DFT results

* Ba6PdN (space group C2/m, monoclinic): r2SCAN+rVV10 formation energy per atom -0.35 eV per atom
* TlSe-type In0.5Ga0.5Te (space group I4/mcm, tetragonal): r2SCAN+rVV10 formation energy per atom -0.35 eV per atom
* Hf3TiO8 (space group P-1): r2SCAN formation energy per atom -3.65 eV per atom
* B0.938Mo0.062P (space group F-43m, cubic), random solid solution: r2SCAN formation energy per atom -0.35 eV per atom
* MoSe1.857O0.143 (space group R3m, rhombohedral), random solid solution: r2SCAN+rVV10 formation energy per atom -0.82 eV per atom
* Al3.5Co0.5C3 (space group R-3m, rhombohedral), random solid solution: r2SCAN formation energy per atom -0.05 eV per atom
* dmitryivanovite (calcium monoaluminate): r2SCAN formation energy per atom -3.32 eV per atom; vs observed: formation enthalpy -556.18 kcal/mol (298 K)
* NiPSe4 (space group C2/m, monoclinic): r2SCAN+rVV10 formation energy per atom -0.17 eV per atom
* CaNi0.5Co1.5Ge2 (space group I4/mmm, tetragonal), random solid solution: r2SCAN formation energy per atom -0.44 eV per atom
* Mn0.25Sc0.75Pd (space group Pm-3m, cubic), random solid solution: r2SCAN formation energy per atom -0.80 eV per atom
* In4Te3 (space group Pnnm): r2SCAN+rVV10 formation energy per atom -0.38 eV per atom; vs observed: formation enthalpy -235.5 kJ/mol (powder, 298.15 K, bomb calorimetry of the reaction with Te to InTe)
* BeS0.108Se0.892 (space group F-43m), random alloy: r2SCAN formation energy per atom -0.96 eV per atom